Simulation summary

formula	space group	system	functional	remark	result	experiment
monoclinic Al4GaP3As2	Cm, #8	-	LDA	doubtful	CBM effective mass 0.33 m0	-
rhombohedral Y2Sc2AlN5	R3m, #160	substitutional S impurity at the N site (next to 6 Y), substituted fraction x = 1/15	PBEsol	doubtful	substitutional energy 1.03 eV	-
trigonal Zn2SeTe	P3m1, #156	neutral Se self-interstitial, 36-atom supercell	PBE0	-	calculated largest energy gap near the Fermi level 2.386 eV; calculated gap between the highest occupied and lowest unoccupied levels 2.386 eV	undoped ZnSe0.5Te0.5 (alloy, F-43m): band gap 2.12 eV
rhombohedral Ga2Al3P2As3(11-20)	R3m, #160	5.9 Å thick film	PBE	-	EA 5.11 eV	-
monoclinic Ti3PdSi4	Pm, #6	-	r2SCAN	-	formation enthalpy -0.58 eV/atom	-
trigonal K2NaNb3S9	P3m1, #156	-	PBE	doubtful: the cell and its end members may not have kept one structure	mixing energy relative to KNbS3 and NaNbS3 in the R3m structure 0.706 meV/atom	-
orthorhombic WCSe	Pmn2_1, #31	atomically thin sheet, 2 ML	PBE+D3(BJ)	-	avg. NN distance rNN 2.049 angstrom; thickness excluding van der Waals radii 10.78 angstrom; mean interlayer spacing ⟨d⟩ 6.487 angstrom	-
tetragonal GaBP2(100)	P-4m2, #115	5.3 Å thick film	r2SCAN+rVV10	doubtful: it includes the strain energy of another functional's geometry	surface energy γ 1.34 J m⁻²	-
cubic Cd4Te3S	P-43m, #215	-	PBEsol	-	crystallographic density Dx 5.669 g cm⁻³; avg. NN distance rNN 2.659 angstrom; unit cell dimension a 6.327 angstrom; average distance from Te to its 4 nearest neighbors 2.798 angstrom; average distance from S to its 4 nearest neighbors 2.576 angstrom	-
monoclinic Cd2AsP3	C2, #5	-	PET-OMAD-S (machine-learned potential)	-	K0 48 GPa	-
tetragonal LuNi2B2C(100)	I4/mmm, #139	6.9 Å thick film	rev-vdW-DF2	doubtful: it includes the strain energy of another functional's geometry	surface energy γ 2.55 J m⁻²	-
monoclinic FeCo4(100)	C2/m, #12	7.1 Å thick film	PBEsol	-	work function Φ 4.69 eV	-
orthorhombic YAlO3	Imma, #74	-	PBE0@PBE	-	calculated band gap 6.98 eV	-
InGa2AlO6	R3	neutral In vacancy, 40-atom cell, from the pure elements	MACE-MPA-0 (machine-learned potential)	-	formation energy E_f 7.29 eV	-
monoclinic Cs2HfS3(010)	P2_1/m, #11	7.7 Å thick film	HSE06@PBE	-	calculated band gap 3.62 eV	-
hexagonal GaBNP	P-6m2, #187	-	r2SCAN+rVV10	-	mean atomic volume 15.2 Å^3/atom	-
YCl3	C2/m	-	LAK	doubtful	CBM effective mass 1.20 m0	-
tetragonal PbF4	I4/mmm, #139	neutral Pb-site vacancy, 25-atom supercell	PBE+D3(BJ)	-	average outward breathing displacement of the defect's nearest neighbours -0.428 angstrom; greatest distance moved by any host atom 1.672 angstrom	-
tetragonal Cd4HgTe5	I-4, #82	-	PET-MAD-S 1.6 (machine-learned potential)	-	formation enthalpy -0.51 eV/atom	-
hexagonal HfTaN2	P-6m2, #187	-	PBE	-	density of states within about 0.2 eV of the Fermi energy 0.332 states/eV per atom; ⟨vF⟩ 4.815 10⁵ m/s	-
In2Ga2Te3Se	-	atomically thin sheet	PET-MAD-S 1.6 (machine-learned potential)	-	formation enthalpy -0.49 eV/atom	-
beta-InSe	P6_3/mmc, #194	atomically thin sheet, 2 ML	r2SCAN+D3(BJ)	-	directional harmonic mean hole mass ⟨1/mh*⟩⁻¹ 2.316 m0	-
orthorhombic Ti3MoN2	Imm2, #44	-	r2SCAN	-	unit cell dimension a 4.167 angstrom; b-axis length 4.178 angstrom; lattice parameter c 8.595 angstrom; crystallographic density Dx 5.938 g cm⁻³; avg. NN distance rNN 2.026 angstrom; shortest interatomic distance 1.982 angstrom	-
CaCd2P2	P-3m1	-	PBEsol	-	formation enthalpy -0.59 eV/atom	-
wurtzite AlP	P63mc	(10-10) surface, 16.6 Å film	PBE+D3(BJ)	-	calculated band gap 1.79 eV	bulk AlP (phase not stated): band gap 2.45 eV (approximate)
D019 WIr3(0001)	-	8.8 Å thick film	PBEsol	-	calculated band gap 0.00 eV	-
monoclinic ZrO2	-	-	vdW-DF-cx	-	calculated Eg^dir 3.584 eV	smallest direct gap 5.3 eV (monoclinic, electron energy loss spectroscopy)
cubic Sr3In	Fm-3m, #225	-	PET-MAD-S 1.6 (machine-learned potential)	-	mean atomic volume 39.4 Å^3/atom	-
hexagonal Nb2CN	P-6m2, #187	substitutional Cl impurity at the C site, substituted fraction x = 1/12	r2SCAN	-	density of states within about 0.4 eV of the Fermi energy 0.432 states/eV per atom	-
1T-NiTe2(10-10)	P-3m1, #164	10.0 Å thick film	PBE	-	work function Φ 4.72 eV	NiTe2 (P-3m1): work function 4.5 eV (single crystal, (0001) face, 300 K, low-energy cutoff in two-photon photoemission)
monoclinic Ca2ZnCoSi4O12	C2, #5	-	PBEsol	-	crystallographic density Dx 3.837 g cm⁻³; avg. NN distance rNN 1.733 angstrom; unit cell dimension a 9.804 angstrom; b-axis length 8.868 angstrom; lattice parameter c 5.252 angstrom; β (conventional cell) 105.3 °	-
tetragonal SiGe3	P-4m2, #115	-	SevenNet-l3i5 (machine-learned potential)	-	maximum zone-centre vibrational frequency of the computational cell 338.6 cm-1; alloy formation energy referenced to the Fd-3m phases of silicon and germanium 2.127 meV/atom	-